First-principles data

DFT (PBE) predicts that the ordered PbS₀.₅Se₀.₅(112̄0) surface (R3̄m, rhombohedral) (4.3 Å film) has an ionization potential of 4.83 eV.

DFT (PBE) predicts that the CuAgBr₂(112̄0) surface (R3m, rhombohedral) (8.4 Å film) has an ionization potential of 5.21 eV.

DFT (PBEsol) gives the chalcopyrite GaAgSe₂(110) surface (I4̄2d, tetragonal) (8.4 Å film) an ionization potential of 5.68 eV.

AM05 predicts that the AlIn₂Sc₂N₅(010) surface (Imm2, orthorhombic) (4.6 Å film) has an ionization potential of 3.93 eV.

DFT-LDA gives a sheet of MgSnI4Br2 an ionization potential of 6.78 eV.

r2SCAN meta-GGA predicts that an atomically thin sheet of ordered InSe₀.₅S₀.₅ (R3m, rhombohedral) (4 layers) (remark: doubtful) has an ionization potential of 5.65 eV.

PW91 predicts that the (010) surface of AlBN2 (Pmc21) (5.0 Å film) has an ionization potential of 5.19 eV.

revPBE+D3(BJ) gives a sheet of GaSe (P-6m2) (2 layers) an ionization potential of 5.36 eV. Measurements on GaSe (P-6m2) find an ionisation energy of 5.4 eV (ultraviolet photoemission in ultrahigh vacuum).

HSE06@PBE gives the Al₃P₂As(112̄0) surface (P3m1, trigonal) (3.9 Å film) an ionization potential of 6.35 eV.

DFT (PBE) gives the beta-Si₃N₄(0001) surface (P6₃/m, hexagonal) (4.4 Å film) an ionization potential of 5.84 eV.

DFT (PBE) gives the Cs₂S₃(100) surface (Cmc2₁, orthorhombic) (15.1 Å film) an ionization potential of 3.83 eV.

HSE06 hybrid DFT gives the ordered Hf₀.₅Ti₀.₅O₂(001) surface (P2/c, monoclinic) (10.2 Å film) an ionization potential of 7.07 eV.

rev-vdW-DF2 predicts that a sheet of GeBiSbTe4 (R3m) (1 layer) (remark: doubtful) has an ionization potential of 5.37 eV.

HSE06@PBE predicts that the beta-Ga₂O₃(100) surface (11.9 Å film) has an ionization potential of 8.39 eV.

PBE+D3(BJ) predicts that the beta-quartz BeF₂(101̄1) surface (10.0 Å film) has an ionization potential of 8.88 eV.

DFT-LDA predicts that the Te-I(0001) surface (17.9 Å film) (remark: doubtful) has an ionization potential of 5.31 eV. As measured, Te (P3121) has an ionisation energy of 4.9 eV (photoemission threshold).

DFT (PBEsol) predicts that the (11-20) surface of InGaN2 (P3m1) (10.1 Å film) has an ionization potential of 5.43 eV.

HSE06 hybrid DFT gives the (010) surface of Ag4GeCS6 (Cm) (17.7 Å film) an ionization potential of 6.14 eV.

r2SCAN meta-GGA predicts that the ScInO₃(112̄0) surface (P3m1, trigonal) (11.8 Å film) has an ionization potential of 5.35 eV.

HSEsol predicts that the ordered InTe₀.₅S₀.₅(100) surface (Pmn2₁, orthorhombic) (6.4 Å film) has an ionization potential of 5.82 eV.

PW91 predicts that an atomically thin sheet of BiSbTe₃ has an ionization potential of 4.96 eV.

HSE06@PBE predicts that the theta-Al₂O₃(100) surface (C2/m, monoclinic) (5.7 Å film) has an ionization potential of 8.36 eV.

HSE06 hybrid DFT predicts that the ordered AlP₀.₅Sb₀.₅(112̄0) surface (R3m, rhombohedral) (8.2 Å film) has an ionization potential of 5.54 eV.

r2SCAN+rVV10 predicts that the rutile TiO₂(110) surface (P4₂/mnm, tetragonal) (6.4 Å film) has an ionization potential of 7.84 eV. Experimentally, it has an ionisation energy of 8 eV ((110) face).